When MgLaCuZn [F-43m] is calculated with rev-vdW-DF2, the V/N is 22 Å3/atom. We ran r²SCAN+rVV10 on ZrTiSi [I4/mmm] (remark: doubtful: it includes the strain energy of another functional's geometry) and found that its ΔHf is -0.8 eV per atom. We ran HSEsol on Nb4Rh4Ga2BiSb [I-4] and found that its elastic tensor component C13 is 143.5 GPa, its elastic tensor component C33 is 272.3 GPa, its elastic tensor component C44 is 83.76 GPa, its polycrystalline Poisson's ratio ν (Hill average) is 0.321, its polycrystalline P-wave velocity is 5.511 km/s and its transverse elastic wave velocity in the polycrystal is 2.828 km/s. We ran SG4 on BaPdInSn2 [I4mm] and found that its V/N is 26 Å3/atom. When GaPOSe3 [P1] is calculated with r2SCAN meta-GGA, the ΔHf is -0.8 eV per atom. We ran r2SCAN meta-GGA on Be3ZnSe3Te [Pm] and found that its computed smallest direct gap is 2.491 eV. We ran HSE06 hybrid DFT on ZrTi2NbN4 [R3m] (remark: doubtful: it includes the strain energy of another functional's geometry) and found that its ΔHf is -1.6 eV per atom. We ran TM on MgZnO2 [C2/m] (-1% strain applied along the [010] axis) and found that its computed smallest direct gap is 2.517 eV. Experimentally, MgZnO2 (alloy, P63mc) has a band gap of 4.5 eV (film). When Pb2TiNbO6 [P4/mmm] ((001) biaxial strain, ε∥ = +2%, ε⊥ = 0) is calculated with CHGNet 0.3.0 (machine-learned potential), the minimum optical phonon frequency ω_min at the Γ point (imaginary modes negative) is -180.1 cm⁻¹. When In2Ga2S3Se [R3m] (-1% biaxial strain in the (0001) plane) is calculated with r²SCAN0, the computed smallest direct gap is 2.770 eV. We ran DD-r²SCANH on SrTe3 [P4/mbm] (remark: doubtful: the cell's symmetry or starting geometry may have kept it from a lower structure) and found that its computed band gap is 1.2 eV. We ran DFT-LDA on ScTiIr [P-62m] and found that its V/N is 17 Å3/atom. When Sn7GeAs8Se8 [P2] (P = 4 GPa) is calculated with PET-OMat-S+D3(BJ) (machine-learned potential), the minimum optical phonon frequency ω_min at the Γ point (imaginary modes negative) is 20.36 cm⁻¹. We ran PET-OMat-S (machine-learned potential) on Pt10InGa [C2/m] and found that its modulus of rigidity (Hill average) is 46.51 GPa, its Young's modulus E in the Hill approximation is 130.1 GPa, its highest Γ-point phonon frequency of the simulation cell is 192.1 cm⁻¹, its E_mix (ref. Pt5In and Pt5Ga, both Cmmm) is 6.320 meV per atom, its polycrystalline Poisson's ratio ν (Hill average) is 0.399 and its polycrystalline P-wave velocity is 3.849 km/s. We ran GGA-PBEsol on ScGaAlN3 [I4mm] (+3% biaxial strain in the (110) plane) and found that its energy relative to the unstrained structure is 19.76 meV per atom and its mean biaxial stress (tension positive) is 10.12 GPa. We ran GGA-PBEsol on Li2HgSnTe4 [I-42m] (remark: doubtful) and found that its orientation-averaged phonon thermal conductivity at 300 K is 1.336 W/m-K and its κph(300 K) perpendicular to the c axis is 1.589 W/m-K. We ran rMS-RPBEl on ZnCdCu4O6 [Pmm2] and found that its electronic DOS in a window of about ±0.4 eV centered on the Fermi energy is 0.324 states/eV per atom. When Rb2LiIrI5Br [Cm] is calculated with r2SCAN meta-GGA, the highest Γ-point phonon frequency of the simulation cell is 284.6 cm⁻¹ and the E_mix (ref. Rb2LiIrBr6 and Rb2LiIrI6, both P-3m1) is 0.897 meV per atom. We ran optB86b-vdW on Ir3In [Pm-3m] (using the Pt3In cell parameters) and found that its electronic DOS in a window of about ±0.2 eV centered on the Fermi energy is 1.134 states/eV per atom. When Al6AsPS4 [C2/m] is calculated with SOGGA11, the computed band gap is 0.0 eV. We ran PET-OMat-S+D3(BJ) (machine-learned potential) on Sr6SbAs2Br3 [C2/m] and found that its transverse elastic wave velocity in the polycrystal is 2.015 km/s and its Debye temperature from elastic constants is 206.4 K. We ran MACE-MPA-0 (machine-learned potential) on Sr2In2O5 [I-42m] and found that its V/N is 17 Å3/atom. In experiments on Sr2In2O5 (Ima2), the volume is 15.46 Å³/atom (diffraction). We ran HSE06+D3(BJ) on ZrSnSe4 [P2/m] and found that its V/N is 25 Å3/atom. We ran r2SCAN meta-GGA on thallous selenide [P-3m1] and found that its electronic DOS in a window of about ±0.2 eV centered on the Fermi energy is 0.042 states/eV per atom.